ordered Sb0.5P0.5AsGa (space group Imm2) / PET-OMat-S (machine-learned potential) / volume: 26 Å³ per atom
AlInS3 (space group P63/mmc), +1% uniaxial strain along [11-20] / SevenNet-l3i5 (machine-learned potential) / energy relative to the unstrained cell: 0.341 meV/atom / uniaxial stress, positive in tension: 0.510 GPa
TiTaCSi (space group R3m) / PET-OMat-S (machine-learned potential) / elastic constant C44: 21.42 GPa / Poisson's ratio (Hill average): 0.388 / longitudinal speed of sound in a polycrystal: 5.283 km/s / transverse speed of sound in a polycrystal: 2.262 km/s / elastic Debye temperature: 318.9 K
FeRu (space group Fd-3m) / PBEsol (remark: not the ground state) / density of states within about 0.4 eV of the Fermi level: 1.304 states/eV per atom / spin polarisation near the Fermi level: -2.96 % / largest spin moment on one atom: 1.681 μB / energy relative to the R-3m order: 0.749 meV/atom / highest zone-centre vibration of the computed cell: 248.1 cm⁻¹
CrCuTe4Ti (space group Ima2) / PBEsol / density of states within about 0.4 eV of the Fermi level: 0.407 states/eV per atom / spin polarisation near the Fermi level: 17.62 % / largest spin moment on one atom: 2.695 μB
LaPd2P2 (space group I4/mmm), +3.6% biaxial strain in the (001) plane / PBEsol / lattice constant a: 4.306 Å / lattice constant c: 9.526 Å / density: 7.778 g/cm³ / mean distance to the nearest neighbour: 2.539 Å / shortest distance from Pd to its first shell of neighbours: 2.493 Å / longest distance from Pd to its first shell of neighbours: 2.493 Å; vs observed: unstrained LaPd2P2 (I4/mmm): a = 4.188, c = 9.857 Å
Cu7InO4 (space group P2/m), at 8 GPa / PBEsol (remark: doubtful) / volume: 12 Å³ per atom
Li8O6Pb (space group R-3), -1.6% uniaxial strain along [0001] / r²SCAN / electron effective mass: 0.73 electron masses